When the (1 1 0) α-PbO2-type titania surface (10.5 Å thick film) is calculated with HISS, the ionization potential is 9.04 eV. In the lab, TiO2 (P42/mnm) shows an ionisation energy of 8 eV ((110) face).